Calculated properties

When GdScO3 (space group Pnma) is calculated with HSE (remark: the magnetic order is undecided), the maximum local moment m_max is 6.86 Bohr magnetons, the magnetisation μ0M is 0.00 T and the energy by which FM order is favored over the best competing order is -1 meV per magnetic atom.
When V3O2Te4 (space group No. 12) is calculated with r2SCAN+rVV10 (remark: the magnetic order is undecided), the maximum local moment m_max is 2.21 Bohr magnetons, the magnetisation μ0M is 0.29 T, the abs(P(EF)) is 76 % and the energy by which FM order is favored over the best competing order is 3 meV per magnetic atom.
We ran r²SCAN on Ca2Co3O8 (space group R-3m) (remark: the magnetic order is undecided) and found that its maximum local moment m_max is 0.79 Bohr magnetons, its magnetisation μ0M is 0.24 T and its energy by which FM order is favored over the best competing order is 0.0 meV per magnetic atom.
We ran r²SCAN on In4MgSc3 (space group No. 139) (remark: the magnetic order is undecided) and found that its maximum local moment m_max is 0.38 Bohr magnetons, its magnetisation μ0M is 0.06 T, its abs(P(EF)) is 10 % and its energy by which FM order is favored over the best competing order is 1 meV per magnetic atom.
When Zn2TcTi3 (space group No. 123) is calculated with r²SCAN (remark: the magnetic order is undecided), the maximum local moment m_max is 0.59 Bohr magnetons, the magnetisation μ0M is 0.07 T, the abs(P(EF)) is 33 % and the energy by which FM order is favored over the best competing order is -1 meV per magnetic atom.
In the lab, TiCoO3 (R-3) shows an ordered moment of 3.08 μB (for Co, at 1.5 K, by neutron diffraction, on a powder). We ran r²SCAN on TiCoO3 (space group No. 161) and found that its maximum local moment m_max is 2.49 Bohr magnetons, its magnetisation μ0M is 0.00 T and its energy by which FM order is favored over the best competing order is -15 meV per magnetic atom.
When In16PdZn7O32 (space group No. 215) is calculated with r2SCANh (remark: the magnetic order is undecided), the maximum local moment m_max is 1.27 Bohr magnetons and the magnetisation μ0M is 0.03 T.
We ran r2SCAN+U on VTi2O4 (space group No. 2) (remark: the magnetic order is undecided) and found that its maximum local moment m_max is 2.07 Bohr magnetons, its magnetisation μ0M is 0.72 T, its abs(P(EF)) is 100 % and its energy by which FM order is favored over the best competing order is 4 meV per magnetic atom.
We ran r2SCAN+U on MnNiCuO4 (space group No. 74) (remark: the magnetic order is undecided) and found that its maximum local moment m_max is 2.66 Bohr magnetons, its magnetisation μ0M is 0.00 T and its energy by which FM order is favored over the best competing order is -57 meV per magnetic atom.
We ran r2SCAN+U on CrPrCaO4 (space group No. 36) (remark: 4f moments left out) and found that its maximum local moment m_max is 2.31 Bohr magnetons, its magnetisation μ0M is 0.00 T and its energy by which FM order is favored over the best competing order is -87 meV per magnetic atom.
When PtRuV2 (space group No. 139) is calculated with r²SCAN, the maximum local moment m_max is 0.86 Bohr magnetons, the magnetisation μ0M is 0.00 T, the abs(P(EF)) is 0.00 % and the energy by which FM order is favored over the best competing order is -19 meV per magnetic atom.
When Y3Gd5O12 (space group No. 24) is calculated with r2SCAN+rVV10 (remark: the magnetic order is undecided), the maximum local moment m_max is 6.85 Bohr magnetons, the magnetisation μ0M is 0.27 T and the energy by which FM order is favored over the best competing order is -4 meV per magnetic atom.